Computed values

Co7Ag (Fm-3m, cubic); MACE-MPA-0 (machine-learned potential); V/N 11.8 Å^3/atom
Nb2CuCS2 (P3m1, trigonal); DFT (PBEsol); V/N 14.3 Å^3/atom
Sr2Sb3AsP2 (P1); r2SCAN meta-GGA; V/N 28.9 Å^3/atom
GdSnO (P4/nmm, tetragonal); r2SCAN meta-GGA; V/N 20.9 Å^3/atom
SnGe11 (C222, orthorhombic); GFN1-xTB (tight binding); V/N 24.9 Å^3/atom
Pb2HgTe3 (Immm); vdW-DF-C09; V/N 31.9 Å^3/atom
CoNiCu4Al4 (Cm), -0.5% uniaxial strain along [001]; DFT (PBEsol); V/N 12.9 Å^3/atom
TaCu (Pm-3m, cubic); DFT (PBEsol); V/N 14.7 Å^3/atom
HgF2 (Pnma, orthorhombic); DFT-LDA; V/N 12.2 Å^3/atom [experimental value: HgF2 (Fm-3m): volume = 14.17 Å³/atom (diffraction)]
Hf2FeIr3 (Cmmm, orthorhombic); SevenNet-l3i5 (machine-learned potential); V/N 16.1 Å^3/atom
Y3Sc2Al2N7 (I4/mmm, tetragonal); r2SCAN meta-GGA; V/N 12.3 Å^3/atom
Cu2InGa4 (C2/m), -1.5% biaxial strain in the (100) plane; PET-OMAD-S (machine-learned potential); V/N 16.7 Å^3/atom
Mg2RuCu (P4/mmm, tetragonal); HSE06 hybrid DFT; V/N 14.9 Å^3/atom
tetragonal ZrOS (P4/nmm, tetragonal); PBEsol+U; V/N 13.4 Å^3/atom [experimental value: ZrOS (P213): volume = 15.40 Å³/atom (diffraction)]
CsVAs2O7 (C2, monoclinic); r2SCAN meta-GGA; V/N 18.6 Å^3/atom
AlIn2Sb3 (Imm2, orthorhombic), -2% uniaxial strain along [100]; DFT (PBEsol); V/N 25.3 Å^3/atom
K2WF6 (P-62m, hexagonal); r2SCAN meta-GGA; V/N 13.4 Å^3/atom
YNiGe2 (Cmcm, orthorhombic); SG4; V/N 17.2 Å^3/atom
La2C2As4ClF (Pm, monoclinic), at 2 GPa; DFT (PBEsol); V/N 19.4 Å^3/atom
InAl5P2As4 (P3m1, trigonal), -1% biaxial strain in the (0001) plane; r2SCAN meta-GGA; V/N 22.6 Å^3/atom
TaMoCr2C2 (Pm, monoclinic); HSE06 hybrid DFT; V/N 11.2 Å^3/atom
La3Pt3InGaSn (Pm, monoclinic); DFT (PBEsol); V/N 22.4 Å^3/atom
C14H24N2NiO15P4 (C2/c), at 2 GPa; rVV10; V/N 8.7 Å^3/atom [experimental value: C14H24N2NiO15P4 (C2/c) at ambient pressure: volume = 9.56 Å³/atom (293 K, diffraction)]
IrCu12Ga3 (P4/mmm); SevenNet-0 (machine-learned potential); V/N 12.6 Å^3/atom
Rb3TaS4 (I-43m, cubic); SCAN; V/N 32.3 Å^3/atom
TlSe-type InGaSe2 (I4/mcm); HSE06 hybrid DFT; V/N 26.3 Å^3/atom
Ag2CuIn3 (P3m1, trigonal); PET-MAD-S 1.6 (machine-learned potential); V/N 20.0 Å^3/atom
MgAgAlSe3 (Cm), -2% uniaxial strain along [010]; DFT (PBEsol); V/N 24.7 Å^3/atom
VRh (Pmma, orthorhombic); r2SCAN meta-GGA; V/N 13.4 Å^3/atom [experimental value: VRh (P4/mmm): volume = 13.58 Å³/atom (diffraction)]
YFe3B4O12 (R32, rhombohedral), at 16 GPa; r2SCAN meta-GGA; V/N 9.2 Å^3/atom
antiperovskite Ca3SnO (Pm-3m), at 0.5 GPa; r²SCAN+D3(BJ); V/N 21.9 Å^3/atom [experimental value: Ca3SnO (Pm-3m) at ambient pressure: volume = 22.59 Å³/atom (diffraction)]
AuCuZn2 (Pmmn), -2.4% biaxial strain in the (001) plane; r2SCAN meta-GGA; V/N 14.0 Å^3/atom [experimental value: unstrained AuCuZn2 (Fm-3m): volume = 14.38 Å³/atom (diffraction)]